[B3PW91] monoclinic ScInAl₂N₄ [C2/m]: calculated VBM–CBM gap = 3.53 eV
[r2SCAN] rhombohedral AgI₃ [R-3m]: calculated VBM–CBM gap = 0.32 eV
[PBEsol] monoclinic RhPt₅ [C2/m], +1.2% uniaxial strain along [100]: calculated VBM–CBM gap = 0.00 eV
[HSE03] MgMnNi4Au2N2 [I4/mmm], -2% biaxial strain in the (100) plane (remark: not the ground state): calculated VBM–CBM gap = 0.00 eV
[DD-RSH-CAM] rocksalt zinc oxide, +0.75% uniaxial strain along [001]: calculated VBM–CBM gap = 3.67 eV [lab value: unstrained ZnO (phase not stated): band gap = 3.4 eV (bulk, experimental value)]
[DD-PBE0] trigonal KSrBiI₆ [P312]: calculated VBM–CBM gap = 4.47 eV
[HISS+SOC] rhombohedral Ba₂LaNbO₆ [R-3], +1.6% biaxial strain in the (0001) plane, other dimensions held: calculated VBM–CBM gap = 5.27 eV
[HSE06] hexagonal SnMoTe₄ [P-6m2], on the lattice of TiMoTe4: calculated VBM–CBM gap = 0.00 eV
[HSE06] orthorhombic La₂PtGa [Amm2]: calculated VBM–CBM gap = 0.00 eV
[DD-RSH-CAM+SOC] monoclinic YAgS₂ [P2/m]: calculated VBM–CBM gap = 3.43 eV
[r2SCAN+D3(BJ)] CaMg2Se3 [Immm]: calculated VBM–CBM gap = 2.98 eV
[rVV10] monoclinic CSi₃ [P2/m]: calculated VBM–CBM gap = 0.00 eV
[HISS] ZrCo2Al [I4/mmm]: calculated VBM–CBM gap = 0.00 eV
[LDA+SOC] orthorhombic palladium monotelluride [Cmcm]: calculated VBM–CBM gap = 0.00 eV [lab value: PdTe (NiAs type, P63/mmc): band gap = 0 eV (a metal, no gap)]
[HISS] tetragonal Na₂CuAsSe₄ [I-42m]: calculated VBM–CBM gap = 1.68 eV
[HSE06] cubic K₂LiGaF₆ [Fm-3m], on the lattice of K2LiAlF6: calculated VBM–CBM gap = 9.23 eV
[HSEsol] tetragonal In₂GaSb₃ [I-4m2]: calculated VBM–CBM gap = 0.19 eV
[HSE06] rhombohedral Ca3SiO5 [R3m], +1% uniaxial strain along [0001], other dimensions held: calculated VBM–CBM gap = 4.84 eV
[HSE06] orthorhombic Pb₂MgSe₂Te [Immm]: calculated VBM–CBM gap = 0.65 eV
[EV93] tetragonal bismuth oxyselenide [I4/mmm], +2% biaxial strain in the (100) plane: calculated VBM–CBM gap = 0.64 eV
[PBEsol] orthorhombic Sc₄AsSe₃ [Cmmm]: calculated VBM–CBM gap = 0.00 eV
[PBEsol+D3] hexagonal zinc telluride [P6₃mc]: calculated VBM–CBM gap = 1.40 eV [lab value: ZnTe (zinc blende, F-43m): band gap = 2.25 eV]
[HSE06] triclinic WMo₂ [P-1]: calculated VBM–CBM gap = 0.00 eV
[HSE06] orthorhombic germania [Ima2], -2% uniaxial strain along [100]: calculated VBM–CBM gap = 5.67 eV [lab value: unstrained GeO2 (rutile, P42/mnm): band gap = 4.68 eV (10 K, optical absorption)]